Sc2Se3 (Fddd); r²SCAN+rVV10; volume 23.9 Å³/atom
half-Heusler HfNiSn (F-43m); r²SCANh; volume 18.6 Å³/atom [experiment: volume = 18.77 Å³/atom (diffraction)]
Cr1 Mo1 O6 (P2$_1$/m); r²SCAN+U+rVV10; volume 11.9 Å³/atom
S4 Ta1 V1 (Pmc2$_1$); r²SCAN+rVV10; volume 19.4 Å³/atom
Ca2ScSbN4 (P2/c); r²SCAN+rVV10; volume 12.8 Å³/atom
O9 Rh2 Te3 (Pnma); DFT-r2SCAN; volume 14.2 Å³/atom
Cd15 Ge8 P32 Pb1 Si8 (P2); r²SCANh; volume 21.9 Å³/atom
InGa2AlO6 (Pna21); DFT-r2SCAN; volume 10.6 Å³/atom
Mn3Al3O8 (C2/m); DFT-HSE06; volume 10.1 Å³/atom
Se7 Ta3 (P-3); r²SCAN+rVV10; volume 23.5 Å³/atom
Ca1 Ge1 Rh2 Si2 Y2 (Cmcm); DFT-r2SCAN; volume 19.6 Å³/atom
Ba4 Bi1 La1 Se4 (I4/m); DFT-r2SCAN; volume 36.9 Å³/atom
La1 N1 O2 Ti1 (P2$_1$2$_1$2$_1$); HSE06+D3; volume 11.9 Å³/atom
Ga5 Os2 Si1 (C2/m); revTPSS; volume 17.2 Å³/atom
Hg3Zn3Se4S2 (Fdd2); r²SCAN+rVV10; volume 24.3 Å³/atom
Hg1 Li2 Pb1 Te4 (I-42m); r²SCANh; volume 33.5 Å³/atom
Sr4Zn3Si20 (Pm-3n); DFT-r2SCAN; volume 20.4 Å³/atom
Bi1 Li1 Te1 Th1 (P-3m1); r²SCAN+D4; volume 33.0 Å³/atom
Cs1 Hf8 N10 (P2$_1$/m); r²SCAN+rVV10; volume 14.4 Å³/atom
Ac1 Rh1 Si3 (I4mm); DFT-PBEsol; volume 18.4 Å³/atom
As1 C2 Na3 (P3m1); DFT-r2SCAN; volume 18.7 Å³/atom
Ag6 Ba5 C32 (P-31m); r²SCAN+rVV10; volume 14.4 Å³/atom
Os4SeS7 (R3); DFT-r2SCAN; volume 15.3 Å³/atom
ilmenite-type MnSnO$_3$; r²SCAN+U; volume 12.1 Å³/atom [experiment: volume = 12.02 Å³/atom (diffraction)]
C13 Hf11 Sc3 (R3m); DFT-r2SCAN; volume 13.1 Å³/atom
Sb8 Te1 (P-3m1); r²SCAN+D4; volume 29.5 Å³/atom
Ca1 Cu4 La1 (C2/m); DFT-r2SCAN; volume 19.1 Å³/atom
C2 Mg1 N4 Zn1 (I2$_1$2$_1$2$_1$); DFT-r2SCAN; volume 13.4 Å³/atom
Hf4 Pd7 Zn4 (P-43m); DFT-r2SCAN; volume 16.7 Å³/atom
N6 Sm5 Zr1 (P6$_3$/mmc); DFT-r2SCAN; volume 15.3 Å³/atom
In4 S1 Se5 (I-4m2); DFT-r2SCAN; volume 26.9 Å³/atom
Cd10 Gd1 Na1 O8 S4 (P1); DFT-r2SCAN; volume 19.0 Å³/atom